Computed values

According to LDA, rock-salt iron(II) oxide (+1% biaxial strain in the (001) plane) (remark: doubtful) has a density of states within about 0.2 eV of the Fermi level of 0.974 states/eV per atom and a spin polarisation near the Fermi level of -43.81 %.

When unstrained PbCsCl2Br (alloy, Pnma) is measured, the band gap is 2.88 eV. According to PBEsol+D3(BJ), PbCsCl2Br perovskite (No. 123) (-1.2% biaxial strain in the (100) plane) has a computed smallest direct gap of 1.298 eV.

At the PET-MAD-S 1.6 (machine-learned potential) level, GeCuPF (No. 123) (remark: without LO-TO splitting) shows a highest zone-center phonon of 439 cm-1.

According to revPBE, PtNi3Si4 (Pm) (at 5 GPa) has a density of states within about 0.2 eV of the Fermi level of 0.285 states/eV per atom.

According to GGA-PBEsol, Ni2Fe3 (No. 12) (-2.25% uniaxial strain along [001]) has a volume of 10.7 Å³/atom.

According to GGA-PBE, Al2NP (No. 156) has a lowest optical phonon at the zone centre (negative if imaginary) of 150.0 cm⁻¹.

According to MACE-MPA-0+D3(BJ) (machine-learned potential), layered LCO has a lowest optical phonon at the zone centre (negative if imaginary) of 199.8 cm⁻¹.

At the optB88-vdW level, Sn2HfBa3O9 (No. 123) (-1% biaxial strain in the (001) plane) shows a volume of 14.6 Å³/atom.

According to HSE, Al3PAs2 (No. 156) has a computed smallest direct gap of 2.831 eV.

According to rev-vdW-DF2, CsSb (P63/mmc) (remark: doubtful: it includes the strain energy of another functional's geometry) has a formation energy of 0.56 eV/atom.

In the lab, unstrained CoN (zincblende, F-43m) shows a = 4.297 Å. At the GGA-PBE level, cobalt mononitride (No. 216) (-1.2% uniaxial strain along [111]) shows a lattice constant a of 4.244 Å, a density of 6.338 g/cm³, a mean distance to the nearest neighbour of 1.829 Å, a shortest distance from Co to its first shell of neighbours of 1.829 Å, a longest distance from Co to its first shell of neighbours of 1.841 Å and a mean transverse strain of 0.467 %.

At the GFN1-xTB (tight binding) level, ordered WS0.25Se1.5Te0.25 (No. 8) (-1.5% biaxial strain in the (100) plane) (remark: doubtful) shows a hole mass (harmonic mean over directions) of 1.130 m_e.

At the MACE-MPA-0 (machine-learned potential) level, La3Ta2N3O4 (I-4m2) shows a volume of 14.2 Å³/atom.

According to GGA-PBEsol, GaCrF5 (No. 71) (+3% biaxial strain in the (010) plane) has a density of states within about 0.2 eV of the Fermi level of 0.192 states/eV per atom, a spin polarisation near the Fermi level of 100 %, a largest spin moment on one atom of 3.682 μB and a mean in-plane stress, positive in tension of 7.573 GPa.

At the WC level, Ba2NbTiO6 (P4/mmm) shows a density of states within about 0.2 eV of the Fermi level of 0.209 states/eV per atom.

According to SevenNet-l3i5 (machine-learned potential), MgO (Fm-3m) has a highest zone-centre vibration of the computed cell of 538.3 cm⁻¹.

At the GGA-PBEsol level, La2Si2O7 (P21/m) shows a bulk modulus of 99 GPa.

According to GGA-PBE, RuTiHf2N4 (No. 47) has a bulk modulus of 272 GPa.

According to GGA-PBE, NaAu2ClBr2 (No. 156) (at 1 GPa) has a lowest optical phonon at the zone centre (negative if imaginary) of -79.16 cm⁻¹.

According to GGA-PBEsol, ordered Sn0.5Ge0.5 (No. 186) has a bulk modulus of 53 GPa.

According to GGA-PBE, Sn2PbBaO6 (No. 38) (-0.8% biaxial strain in the (001) plane) has a lattice constant a of 8.247 Å, a lattice constant b of 5.832 Å, a lattice constant c of 5.949 Å, a density of 7.869 g/cm³, a mean distance to the nearest neighbour of 2.182 Å and a shortest distance from Pb to its first shell of neighbours of 2.444 Å.

According to GGA-PBEsol, Ti4AlC2As (P-6m2) (+1% uniaxial strain along [1-100]) has a volume of 13.3 Å³/atom.

Experiment gives TiC (Fm-3m) a volume of 10.13 Å³/atom (diffraction). According to GGA-PBEsol, B3 titanium carbide has a volume of 12.9 Å³/atom.

According to PET-OMat-S (machine-learned potential), Ni6FeMn (No. 123) has a formation energy of -0.11 eV/atom.